| Formula | Space group | Case | experiment | Functional | Remark | Result |
|---|---|---|---|---|---|---|
| Ni2In-type Cu2In | - | - | - | vdW-DF-C09 | - | density of states within about 0.2 eV of the Fermi level 0.186 states/eV per atom |
| ordered Sc0.5Al0.5N | Cm, no. 8 | - | - | r2SCAN+D3(BJ) | - | formation energy -1.8 eV/atom |
| MgGd2Ge2 | P4/mbm | -0.5% biaxial strain in the (100) plane | unstrained MgGd2Ge2 (P4/mbm): volume 22.77 Å³/atom (diffraction) | PBEsol | - | volume 22 Å³/atom |
| ordered RuGe0.125Si0.875 | R3, no. 146 | - | - | SevenNet-l3i5 (machine-learned potential) | without LO-TO splitting | highest zone-center phonon 441 cm-1 |
| ordered AlSe0.5S0.5 | - | nanosheet | - | PBE | - | ionization potential 6.0 eV |
| Zr3Si3N8 | Pm, no. 6 | - | - | WC | - | electron effective mass 0.83 m_e |
| RuCoSi2 | P4/mmm, no. 123 | external pressure of 6 GPa | - | PW91 | - | density of states within about 0.2 eV of the Fermi level 0.473 states/eV per atom |
| SnBiSbTe4 | - | sheet | - | PBE | - | mean in-plane Young's modulus of the sheet 71.21 N/m |